We ran r²SCAN on Ir12Co2Ni in I4/m and found that its electronic density of states near the Fermi level (within about 0.4 eV) is 0.936 states/eV per atom, its spin polarization ratio near the Fermi energy is -10.43 % and its largest on-site spin moment is 1.987 μB. We ran HSE on ordered Ba₁.₅Sr₀.₅GeO₄ in Amm2, no. 38 and found that its calculated minimum direct band gap is 4.428 eV. We ran optB86b-vdW+U+SOC on AgTe₂Tm in R-3m, no. 166 and found that its electronic density of states near the Fermi level (within about 0.2 eV) is 0.935 states/eV per atom, its largest on-site spin moment is 1.479 μB and its largest absolute orbital contribution to an atom's magnetic moment is 2.593 μB. When ORb₂ in Pnma, no. 62 (in the K₂O lattice) is calculated with HSE, the calculated minimum direct band gap is 4.416 eV. When AlCuOTe in P4/nmm, no. 129 is calculated with SevenNet-l3i5 (machine-learned potential), the minimum optical phonon frequency ω_min at the Γ point (imaginary modes negative) is -74.89 cm-1. We ran r2SCAN+rVV10 on C₁₈H₁₅IF₃NO in P1, no. 1 (remark: doubtful: it includes the strain energy of another functional's geometry) and found that its formation energy is -0.3 eV per atom. When tetragonal BaO₃Ti in P4mm, no. 99 ([110] axis strained uniaxially by +2.4%) is calculated with vdW-DF-C09, the volume per atom is 13 Å³ per atom. In the lab, unstrained BaO3Ti (P4mm) shows a volume of 12.86 Å³/atom (diffraction). We ran EAM (force field) on Ni4Ag5Cu in P4/mmm and found that its polycrystalline shear modulus in the Voigt-Reuss-Hill approximation is 36.85 GPa, its Young's modulus E in the Hill approximation is 100.6 GPa, its C11 is 184.9 GPa, its C12 is 78.15 GPa, its C13 is 112.6 GPa and its C33 is 141.6 GPa. We ran r²SCAN on Bi₂CaGa₂ in P6₃/mmc, no. 194 and found that its volume per atom is 30 Å³ per atom. We ran mBEEF on MnTiW in I4mm, no. 107 (under biaxial strain of +1% in the (110) plane) and found that its volume per atom is 14 Å³ per atom. When LaRhH6 in R-3m is calculated with optB86b-vdW, the volume per atom is 9 Å³ per atom. When BeLi₂Sn in F-43m, no. 216 is calculated with sX-LDA, the volume per atom is 14 Å³ per atom.